| Formula | Space group | System | Functional | Remark | Result | measured |
|---|---|---|---|---|---|---|
| strontium copper oxide SrCu2O2 | I41/amd, no. 141 | +1% uniaxial strain along [001] | DFT-PBEsol | - | static dielectric constant 14.3 | - |
| ordered Mo0.5W0.5Se2 | P-6m2, no. 187 | - | HSE06+D3(BJ) | - | calculated band gap 1.15 eV | Mo0.5W0.5Se2 (monolayer, P63/mmc): optical gap 1.57 eV (monolayer, 300 K, photoluminescence) |
| tantalum niobium carbide TaNbC | P-1, no. 2 | - | DFT-HSE06 | - | density of states within about 0.4 eV of the Fermi level 0.227 states/eV per atom | - |
| Bi2CaSrBa2Br2 | R3m, no. 160 | - | DFT-r2SCAN | doubtful | mean electron effective mass 0.79 m_e | - |
| NbC (niobium monocarbide) | P-62m, no. 189 | - | DFT-r2SCAN | - | lattice constant a 5.310 Å; lattice constant c 3.001 Å; density 7.133 g/cm³; mean distance to the nearest neighbour 2.164 Å; mean distance from Nb to its 3 nearest neighbours 2.184 Å | NbC (Fm-3m): density 7.8 g/cm³ (298 K) |
| Nb7W intermetallic | I4/mmm, no. 139 | - | DFT-PBEsol | - | phonon-limited resistivity at 300 K 15.7 μΩ cm | - |
| B2NP | P3m1 | +3% biaxial strain in the (11-20) plane | mBJ | - | calculated smallest direct gap 1.234 eV | - |
| calcium thallium iodide CaTl2I4 | C2/m, no. 12 | -2.4% uniaxial strain along [010] | DFT-PBEsol | doubtful | lattice constant a 15.18 Å; lattice constant c 9.424 Å; longest distance from I to its first shell of neighbours 3.411 Å | - |
| LaTaN2Se | P4mm | - | SCAN+rVV10 | - | hole mass (harmonic mean over directions) 0.412 m_e | - |
| AgBSe2 | Cc | at 4 GPa | r2SCAN+D3(BJ) | - | calculated smallest direct gap 1.477 eV | - |
| CoPt3O6 | Cmmm | at 8 GPa | MS1 | not the ground state | net magnetic moment 0.30 μB/atom | - |
| δ-yttrium dihydride | Fm-3m, no. 225 | - | r2SCAN+D3(BJ)-ATM | - | formation energy -0.84 eV/atom | formation enthalpy -219.6 kJ/mol (quoted from Khatamian and Manchester's Y-H assessment) |